DFT results

NbZr2Si2 (P4/mbm); MS2; density of states within about 0.2 eV of the Fermi level: 0.405 states/eV per atom
C6H14N2Te10 (P-1); PBEsol; theoretical band gap: 0.86 eV
AlZn2NSe2 (Cmc2_1); SevenNet-0+D3(BJ) (machine-learned potential); shear modulus (Hill average): 30.60 GPa; Young's modulus (Hill average): 81.77 GPa; Poisson's ratio (Hill average): 0.336; longitudinal speed of sound in a polycrystal: 4.950 km/s; transverse speed of sound in a polycrystal: 2.459 km/s; elastic Debye temperature: 313.3 K
InZnCsCl6 (P312); GW (G0W0@r²SCAN); theoretical band gap: 6.54 eV
VNiCoGa (F-43m); SevenNet-l3i5 (machine-learned potential) (remark: without LO-TO splitting); highest zone-center phonon: 183 cm⁻¹
ErP (Fm-3m), (110) in-plane biaxial strain of +3.6%; r2SCAN (remark: not the ground state); volume: 23.4 Å³ per atom
CdAuKS2 (P2/c), +0.5% [100] uniaxial strain; HSE06; volume: 27.1 Å³ per atom
Lu2LaO4 (Cmcm); PBEsol; density of states within about 0.4 eV of the Fermi level: 0.237 states/eV per atom; shear modulus (Hill average): 80.05 GPa; Young's modulus (Hill average): 205.4 GPa; Poisson's ratio (Hill average): 0.283; longitudinal speed of sound in a polycrystal: 5.277 km/s; transverse speed of sound in a polycrystal: 2.903 km/s
ZnNi6Zr (P-6m2); SevenNet-l3i5 (machine-learned potential); elastic constant C44: 49.92 GPa; Poisson's ratio (Hill average): 0.371; longitudinal speed of sound in a polycrystal: 5.434 km/s; transverse speed of sound in a polycrystal: 2.461 km/s; elastic Debye temperature: 358.2 K
monoclinic wolframite-type CuWO4 (P2/c); PBEsol (remark: not the ground state); magnetic moment: 0.17 μB per atom
WAs2 (C2/m); r2SCAN; density of states within about 0.2 eV of the Fermi level: 0.360 states/eV per atom
BiSr2I (R-3m); PBEsol (remark: doubtful); mean electronic relative permittivity: 7.594; long-wavelength refractive index (mean over directions): 2.756
SiGe5N8 (Pm); mBJ; theoretical band gap: 3.81 eV
Fe3Mn13 (Amm2), (100) in-plane biaxial strain of +1.2%; r2SCAN (remark: doubtful: it relaxed to a cell whose proportions differ from the given one's by over 8%); volume: 14.4 Å³ per atom
PtAg2I3Br (Amm2); SCAN; hole mass (harmonic mean over directions): 0.992 m_e
RuCo3Ir (R3m); SevenNet-l3i5 (machine-learned potential); bulk modulus: 238 GPa
L12 FePd3 (Pm-3m), -1.6% uniaxial strain along [110]; PBEsol; density: 11.14 g/cm³; mean distance to the nearest neighbour: 2.666 Å; shortest distance from Pd to its first shell of neighbours: 2.666 Å; longest distance from Pd to its first shell of neighbours: 2.712 Å; mean transverse strain: 0.492 %
Mg4SiGeO8 (F-43m), +1.5% biaxial strain in the (001) plane; PET-OMAD-S (machine-learned potential); energy relative to the unstrained cell: 4.092 meV/atom; mean in-plane stress, positive in tension: 4.388 GPa
SnCdRb2Te4 (I-42m); PBEsol; lattice constant a: 8.756 Å; lattice constant c: 7.343 Å; density: 5.382 g/cm³; mean distance to the nearest neighbour: 3.016 Å
Al2Co4OsCr (R-3m); LDA+SOC; magnetic moment: 0.89 μB per atom
Ag3AsO4 (R3c), +1% [11-20] uniaxial strain; GW (G0W0@HSE06); theoretical band gap: 1.82 eV; vs expt.: unstrained Ag3AsO4 (P-43n): band gap 1.6 eV (powder)
Ca4Pd3PtZn2 (C2); AM05; density of states within about 0.2 eV of the Fermi level: 0.403 states/eV per atom
Cd7S5SeTe (R3m); PET-OMat-S (machine-learned potential); elastic constant C44: 13.87 GPa; Poisson's ratio (Hill average): 0.348; longitudinal speed of sound in a polycrystal: 3.775 km/s; transverse speed of sound in a polycrystal: 1.820 km/s; elastic Debye temperature: 200.6 K
CuCoRuTa (Pmmm); HSE06; density of states within about 0.2 eV of the Fermi level: 0.369 states/eV per atom; spin polarisation near the Fermi level: 14.93 %; largest spin moment on one atom: 1.783 μB
RuCoMn3Ge3 (P6_322); MACE-MPA-0 (machine-learned potential); elastic constant C44: 48.14 GPa; Poisson's ratio (Hill average): 0.298; longitudinal speed of sound in a polycrystal: 5.264 km/s; transverse speed of sound in a polycrystal: 2.824 km/s; elastic Debye temperature: 392.1 K
TiSi3O8 (P2/m), (001) in-plane biaxial strain of +0.5%; PBE0; theoretical smallest direct gap: 3.572 eV
Ga4HgP4Te (R3m); PBEsol; volume: 22.4 Å³ per atom
AlNi12As3 (P4/mmm); HSE06; volume: 11.0 Å³ per atom
BiPd5Mn (P4/mmm), ferromagnetic alignment; r2SCAN; magnetic moment: 0.67 μB per atom
Al3Rh2 (P-3m1); TM; formation energy: -0.74 eV per atom
Rh4Co (I4/m); PBEsol+SOC; magnetic moment: 0.42 μB per atom
In2Au (Fm-3m); WC; theoretical band gap: 0.00 eV; vs expt.: band gap 0 eV (a metal, no gap)